Simulation summary

According to PET-OMat-S (machine-learned potential), Ti3TaAl2N2 [P-3m1] (P-3m1 configuration, 17% heteroatomic pairs) has a B_0 of 157 GPa.
According to r2SCAN+D3(BJ), zirconium ditelluride [P63mc] has a B_0 of 25 GPa.
According to DFT-r2SCAN, Zr3Ta5N8 [Amm2] has a B_0 of 316 GPa.
According to DFT-PBEsol, vanadium disilicide [I4/mmm] has a B_0 of 185 GPa. In experiments on VSi2 (P6222), the bulk modulus is 167.2 GPa (single crystal, Hill average of measured single-crystal elastic constants).
According to PET-OMat-S (machine-learned potential), Mo4Ir [I4/m] has a B_0 of 256 GPa.
According to MACE-MPA-0 (machine-learned potential), Sr2MgIn3 [Cm] has a B_0 of 29 GPa.
At the MACE-MPA-0 (machine-learned potential) level, ZnSiSbP [I212121] (in the unit cell of ZnSiSbAs) shows a B_0 of 46 GPa.
According to MACE-MPA-0 (machine-learned potential), Fe3InSn2 [P6/mmm] (remark: not the ground state) has a B_0 of 92 GPa.
At the DFT-PBEsol level, Cu2Au3Ge [Cmmm] (in the unit cell of Cu2Au3Sn) shows a B_0 of 105 GPa.
According to DFT-PBEsol, Y4SnWS2 [P2/m] (remark: doubtful: it relaxed to a cell whose proportions differ from the given one's by over 8%) has a B_0 of 85 GPa.
According to SevenNet-l3i5 (machine-learned potential), Al7As3Bi4 [R3m] has a B_0 of 46 GPa.
At the DFT-PBEsol level, CoNiAgCu [Pmm2] shows a B_0 of 173 GPa.